Ti5C2N3 [I4/mmm] was studied in PET-OMat-S (machine-learned potential), where its G_Hill equals 180.9 GPa, its modulus of elasticity (Hill average) equals 437.3 GPa, its second-order elastic constant C11 equals 483.0 GPa, its second-order elastic constant C12 equals 147.8 GPa, its second-order elastic constant C13 equals 120.1 GPa and its second-order elastic constant C33 equals 509.9 GPa. Experimentally, Ti5C2N3 (alloy, Fm-3m) has a Young's modulus of 459 GPa (298 K, sound velocity). Experimentally, TiC0.40N0.60 (alloy, Fm-3m) has a shear modulus of 199 GPa (296 K, surface Brillouin scattering).

TiSiN2O [Cc] was studied in PBE, where its calculated bandgap energy equals 2.5 eV.

The (001) facet of rock-salt TiN [Fm-3m] (d_slab = 4.2 Å) was studied in LDA, where its work function Φ equals 3.0 eV. Measurements on TiN (Fm-3m) find a work function of 4.6 eV.

Within PBEsol, gallium on a lattice site in Si-II (1 out of 32) is found to have a unit cell dimension a of 4.778 Å, a lattice parameter c of 2.653 Å, an average distance from the impurity site to the 6 nearest atoms of 2.607 Å and a volumetric strain based on volume per atom of 0.721 %.

Within PBE, the (0001) surface of α-quartz GeO2 [P3221] (9.6 Å film) is found to have an ionization potential of 8.2 eV.

Within LDA, Sn2Ge2SeS2Te [Pm] is found to have an energy relative to the composition-weighted average of Sn2Ge2Se3Te and Sn2Ge2S3Te in their Pm forms of 4.710 meV atom⁻¹, a G_Hill of 23.32 GPa, a modulus of elasticity (Hill average) of 58.22 GPa, a Γ-point frequency of the computational cell's topmost phonon branch of 286.4 cm-1 and a polycrystalline Poisson's ratio ν (Hill average) of 0.248.

The (110) facet of cubic BAs (d_slab = 15.2 Å) was studied in r2SCAN, where its ⟨dNN⟩ equals 2.051 Å, its slab thickness between the outermost nuclei equals 13.88 Å and its closest atom–atom distance equals 2.000 Å.

Boron substituting for carbon in Ti2CN [R-3m] (1 out of 7) was studied in vdW-DF-cx (remark: doubtful: it includes the strain energy of another functional's geometry), where its energy of substitution equals 1.0 eV.

Antimony substituting for selenium in ferroselite (FeSe2) (1 out of 16) was studied in PBEsol, where its unit cell dimension a equals 4.783 Å, its b equals 5.726 Å, its lattice parameter c equals 3.538 Å, its average distance from the impurity site to the 4 nearest atoms equals 2.501 Å and its volumetric strain based on volume per atom equals 1.783 %.

Within PBE+D3(BJ), the neutral antimony vacancy (next to 3 Se and 3 Te) in ordered Sb2Se0.5Te2.5 [C2/m] (30-site supercell) (remark: doubtful) is found to have a cell spin magnetic moment of 0.000 Bohr magnetons and a largest on-site spin moment of 0.000 Bohr magnetons.

A sheet of GeBiSbTe4 [P21/m] (2 layers) was studied in LDA, where its electron affinity (EA) equals 4.4 eV.

Cu6TeS2Se3 [P3m1] was studied in MACE-MPA-0 (machine-learned potential), where its average volume per atom equals 20 A^3/atom.

The (110) facet of ordered RbBr0.5I0.5 [P4/mmm] (d_slab = 7.1 Å) was studied in HSE06@PBE, where its calculated bandgap energy equals 5.1 eV.

ordered GeS0.5Te0.25Se0.25 [Pm] was studied in rVV10, where its incompressibility equals 28 GPa.

The (001) facet of BiS2 [C2/m] (d_slab = 13.2 Å) was studied in r2SCAN, where its ionization potential equals 5.2 eV.

BaGe3 [R-3m] was studied in PBE, where its formation energy per atom equals -0.3 eV atom⁻¹.